Simulation summary

Within DFT-PBE, hexagonal LaSrGe₄ (space group P6/mmm, No. 191) (2/2 SL) (remark: doubtful: it includes the strain energy of another functional's geometry) is found to have a formation energy per atom of -0.53 eV atom⁻¹.
Within DFT-r2SCAN, hexagonal BiSnNi₂ (space group P6̄m2, No. 187) (3/3 SL) is found to have an average volume per atom of 18.1 Å^3/atom.
hexagonal ordered W₀.₅Mo₀.₅Co₃ (space group P6̄m2, No. 187) was studied in DFT-r2SCAN, where its calculated E_g equals 0.00 eV.
Within GLLB-SC, orthorhombic ordered Al₀.₅Ga₀.₅N (space group Pmn2₁, No. 31) (4/4 SL) is found to have a calculated E_g of 3.80 eV.
Within revPBE, rhombohedral Ga₂InScO₆ (space group R3, No. 146) (1/1 SL) is found to have a calculated E_g of 2.97 eV.
tetragonal ordered Hf₀.₇₅Ti₀.₂₅ (space group P4/mmm, No. 123) was studied in DFT (LDA), where its D(E) averaged from about 0.4 eV below to about 0.4 eV above E_F equals 1.595 states/eV per atom.
TaWSe2S2 (space group P-6m2) (2 + 2 superlattice) was studied in DFT-r2SCAN (remark: doubtful: it includes the strain energy of another functional's geometry), where its formation energy per atom equals -0.92 eV atom⁻¹.
cubic Zr₄H₇O (space group P4̄3m, No. 215) was studied in SevenNet-l3i5 (machine-learned potential), where its average volume per atom equals 9.9 Å^3/atom.
A 2D sheet of Sb₂Se₂Te (180°-twisted bilayer, Se-on-Te stacking) was studied in DFT-HSE06, where its calculated smallest direct gap equals 0.749 eV.
trigonal ordered PtSe₀.₅S₀.₅Te (space group P3m1, No. 156) (1/1 SL) was studied in DFT (LDA) (remark: doubtful: it includes the strain energy of another functional's geometry), where its formation energy per atom equals -0.43 eV atom⁻¹.
SiSe2 (space group Ibam) was studied in optB88-vdW, where its average volume per atom equals 28.8 Å^3/atom. Experimentally, it has a volume of 28.28 Å³/atom (diffraction).
Within PET-OMat-S (machine-learned potential), tetragonal NiPdFe₂ (space group P4/mmm, No. 123) is found to have a formation energy per atom of -0.04 eV atom⁻¹.
Within DFT (LDA), Ni3Sn2BiSb (space group Cm) (1 + 1 superlattice) is found to have a calculated E_g of 0.00 eV.
fluorite-type SrCl₂ was studied in DFT-r2SCAN, where its longitudinal wave velocity of the polycrystalline aggregate equals 4.323 km/s, its v_t (polycrystal) equals 2.209 km/s and its Θ_D (elastic) equals 241.0 K. Experiment gives it a longitudinal speed of sound of 4.152 km/s (fluorite, single crystal, 300 K, isotropic Hill average from single-crystal elastic constants, ultrasonic pulse), a transverse speed of sound of 2.25 km/s (195 K, orientational average) and a Debye temperature of 236.7 K (fluorite, 298 K, from elastic constants, from Hill average velocities, Brillouin scattering elastic constants).
Within MACE-MPA-0 (machine-learned potential), tetragonal CdCaAsH (space group P4/mmm, No. 123) (1/1 SL) is found to have a formation energy per atom of -0.34 eV atom⁻¹.
Within MACE-MPA-0 (machine-learned potential), tetragonal MgGeAsP (space group P4̄, No. 81) (2/2 SL) is found to have a bulk elastic modulus of 63 GPa.
Sn2Pb2S2SeTe (space group Pm) (2 + 2 superlattice) was studied in DFT-PBEsol, where its mean separation ⟨d⟩ between tin and its 2 closest neighbors equals 2.812 Å and its mean separation ⟨d⟩ between lead and its 2 closest neighbors equals 2.916 Å.
Within DFT-HSE06, a sheet of TiSe2 (two layers, parallel, Se over Ti) is found to have a calculated smallest direct gap of 1.519 eV.
Within DFT-r2SCAN, monoclinic Zn₃Mg₃SSe₅ (space group Cm, No. 8) (1/1 SL) is found to have an average volume per atom of 23.8 Å^3/atom.
Within r²SCAN+D3(BJ), a sheet of GaSb is found to have a D(E) averaged from about 0.2 eV below to about 0.2 eV above E_F of 0.385 states/eV per atom.
Within rev-vdW-DF2, SnGe3TeSe2S (space group Pm) (1 + 1 superlattice) is found to have an average volume per atom of 25.2 Å^3/atom.
Within PET-OMat-S (machine-learned potential), Zn4S2TeSe (space group P-4m2) (1 + 1 superlattice) is found to have an average volume per atom of 23.2 Å^3/atom.
A 2D sheet of PtSSe (bilayer, parallel stacking, Se over Se) was studied in PBE+D3(BJ), where its interlayer binding energy of the bilayer equals 0.555 J/m².
ZrTiN2 (space group P4/mmm) (1 + 1 superlattice) was studied in MACE-MPA-0 (machine-learned potential), where its average volume per atom equals 11.1 Å^3/atom.